Calculated properties

crystal, symmetry, functional, remark, atomic volume [Å3/atom], experiment
orthorhombic FePt3Ni4, "Immm, #71", EAM (force field), -, 12.1, -
triclinic CaScMg4Cu4, "P-1, #2", BEEF-vdW, -, 20.6, -
Bi5Sb3S12, Pm, rev-vdW-DF2, -, 24.7, -
rhombohedral Ba3Ca3AsP5, "R3, #146", MACE-MPA-0 (machine-learned potential), -, 29.1, -
orthorhombic Hf3Zr2ScCoBi2, "Ama2, #40", DFT-r2SCAN, -, 21.6, -
monoclinic CaCdZnNAs, "P21/m, #11", DFT-r2SCAN, "doubtful: the cells may differ in a second way, such as a distortion that only some of them made, so their differences needn't come from the stated change", 17.8, -
orthorhombic Nb2Sn3Pb, "Fdd2, #43", DFT-PBEsol, -, 22.3, -
trigonal MoZnInF6, "P312, #149", MACE-MPA-0 (machine-learned potential), -, 18.2, -
ZrRuCoGa, F-43m, PET-OMat-S (machine-learned potential), -, 14.8, -
monoclinic Sr6IrRhC6P4N2, "Pm, #6", DFT-r2SCAN, -, 21.7, -
CuAlBr4, C2, DFT-r2SCAN, -, 29.5, "CuAlBr4 (P-42c): volume 29.04 Å³/atom (293 K, diffraction)"
In2Te3, C2/m, r²SCAN+D3(BJ), -, 30.9, In2Te3 (F-43m): volume 35.18 Å³/atom (diffraction)
MgYAuCu, F-43m, DFT-r2SCAN, -, 19.4, -
monoclinic Mo2InGaO8, "C2, #5", DFT-PBEsol, doubtful, 11.0, -
Au3In4Sn2, I-4m2, PET-OMat-S (machine-learned potential), -, 25.3, -
Rb2HOCl, P21/m, SevenNet-0+D3(BJ) (machine-learned potential), -, 24.1, -
orthorhombic MgCd2Se3, "Imm2, #44", DFT-r2SCAN, -, 27.9, -
rhombohedral Tl2InWO3F3, "R3, #146", PET-OMat-S (machine-learned potential), -, 20.1, -
Ruddlesden-Popper Ba2SnO4, -, DFT-r2SCAN, -, 16.5, volume 16.17 Å³/atom (diffraction)
orthorhombic V6CrMo4In, "Imm2, #44", DFT-r2SCAN, -, 14.4, -
monoclinic Sb4Se4TeS, "C2/m, #12", BEEF-vdW, -, 30.2, -
tetragonal Ti2Nb2CN3, "P4/mmm, #123", DFT-r2SCAN, -, 10.3, -
MnFe3PtNi3, Cm, DFT-PBEsol, not the ground state, 11.5, -
Mg4SnTe2Se3, Cm, PET-OMat-S (machine-learned potential), -, 31.3, -